Within DFT (PBE), cubic Cs2F6InRb (Fm-3m) is found to have a volume of 22.3 A^3/atom. orthorhombic ordered YNi4Ga0.5Al0.5 (Cmmm) (-0.5% biaxial strain in the (010) plane) was studied in DFT (PBE), where its density of states within about 0.4 eV of the Fermi energy equals 0.664 states/eV per atom. Within DFT (r2SCAN), trigonal ordered Sn0.25Ge0.25Si0.5Te2 (P3) is found to have a volumetric mass density of 3.532 g/cm³, an average nearest-neighbor distance of 2.550 angstrom, a unit cell dimension a of 7.059 angstrom, a unit-cell edge length c of 13.82 angstrom and an average first-shell bond length around the Te site of 2.565 angstrom. cubic O6PSbSr2 (Fm-3m) was studied in MACE-MPA-0 (machine-learned potential), where its polycrystalline shear modulus in the Voigt-Reuss-Hill approximation equals 34.31 GPa, its polycrystalline Young's modulus (Hill) equals 94.67 GPa, its C11 equals 195.5 GPa, its C12 equals 98.85 GPa and its C44 equals 27.19 GPa. cubic Co5O8 (F-43m) was studied in DFT-LDA, where its largest local spin magnetic moment μ_spin equals 2.505 μ_B. Within PBE+D3(BJ), monoclinic ordered W0.75Mo0.25SSe (Pm) is found to have an orientationally averaged effective hole mass (harmonic average) of 0.787 m_0. L12 Ir3Sc was studied in DFT (PBE), where its volume equals 15.3 A^3/atom. Within SevenNet-l3i5 (machine-learned potential), tetragonal CdHg2SeTe2 (I-4m2) is found to have a C44 of 17.76 GPa. SnCdTeSe (Cm) was studied in DFT (PBE), where its E_form equals -0.36 eV per atom. Within DFT (PBEsol), orthorhombic AuI2K5O2 (Pbam) (at 1 GPa) is found to have a volume of 26.0 A^3/atom. Measurements on AuI2K5O2 (Pbam) at ambient pressure find a volume of 27.84 Å³/atom (diffraction). monoclinic LiNbO3 (C2/m) (+1.6% uniaxial strain along [010]) was studied in HSE06@PBE, where its theoretical bandgap energy equals 5.60 eV. As measured, unstrained LiNbO3 (R3c) has an optical gap of 3.8 eV (optical absorption). tetragonal La2MoSbSe2 (P-4m2) was studied in optB88-vdW (remark: doubtful: it includes the strain energy of another functional's geometry), where its E_form equals -0.99 eV per atom. Within DFT (PBE), hexagonal FeSi (P6/mmm) is found to have a total magnetic moment per atom of 0.56 μB per atom. Experimentally, FeSi (phase not stated) has a saturation moment per atom of 0.1 μB (5 K, disordered alloy, per Fe atom, magnetisation measurements). Within LAK, rhombohedral AlO3V (R32) is found to have a density of states within about 0.2 eV of the Fermi energy of 0.528 states/eV per atom, a DOS spin polarization near E_F of 100 % and a largest local spin magnetic moment μ_spin of 1.866 μ_B. Within DFT (PBE), a sheet of TaS2 (+2% biaxial strain in its plane) is found to have a WF of 5.98 eV. Within DFT (PBEsol), BaPbZr2O6 (I-42m) is found to have a softest optical mode frequency at q = 0 (negative if unstable) of -75.61 cm⁻¹. Within DFT (r2SCAN), tetragonal Al5AsN4 (I-4) is found to have a static ε_r of 10.0. Within DFT (PBE), monoclinic HfO8SrTa2 (Cm) (+0.75% biaxial strain in the (001) plane) (remark: doubtful: the k-points may have missed a band edge, or a crossing of bands) is found to have an effective mass of electrons of 1.19 m_0. hexagonal CoCu (P63/mmc) was studied in DFT-LDA, where its total magnetic moment per atom equals 0.72 μB per atom. Within DFT (PBE), monoclinic LaO8Ta2Y (P2) (+1.5% shear strain between [010] and [100]) is found to have a theoretical bandgap energy of 3.95 eV. Within DFT (PBEsol), orthorhombic AlGa2N3 (Imm2) is found to have an effective mass of electrons of 0.21 m_0. Within DFT (PBE), VNiSi (F-43m) is found to have an E_form of -0.33 eV per atom. Within DFT (PBE), orthorhombic Al3La2LuO9 (Cmmm) is found to have a maximum first-shell La–neighbour separation r_max of 2.788 angstrom. tetragonal ordered Zr0.5Hf0.5Se2 (P4/mmm) was studied in DFT (PBE) (remark: doubtful: it includes the strain energy of another functional's geometry), where its E_form equals -1.01 eV per atom. Within hybrid DFT (HSE06), monoclinic I2Mn (C2/m) (+1.6% uniaxial strain along [010]) is found to have a theoretical bandgap energy of 3.45 eV. As measured, I2Mn (P-3m1) has a band gap of 4.4 eV (film, 1 layer, scanning tunnelling microscopy and spectroscopy). hexagonal SbTeV2 (P-6m2) was studied in DFT (PBEsol) (remark: not the ground state), where its volume equals 20.1 A^3/atom. cubic I6Na3Sc (Fm-3m) (at 6 GPa) was studied in DFT (PBE), where its theoretical minimum direct band gap equals 2.028 eV. Within HSEsol, hexagonal AuLiTe (P63/mmc) is found to have a theoretical bandgap energy of 0.25 eV. Within DFT (PBEsol), monoclinic ordered Sn0.5Si0.5O2 (Pc) (remark: doubtful) is found to have an orientationally averaged effective hole mass (harmonic average) of 5.378 m_0. Within DFT-LDA, hexagonal CNb2Ti (P63/mmc) is found to have a density of states within about 0.2 eV of the Fermi energy of 1.167 states/eV per atom. Within DFT (PBE), trigonal ordered MoSe1.5Te0.5 (P3m1) is found to have an orientationally averaged effective hole mass (harmonic average) of 1.196 m_0. Ga2AlAs3 (Imm2) (-0.8% biaxial strain in the (001) plane) was studied in GLLB-SC, where its theoretical minimum direct band gap equals 1.669 eV.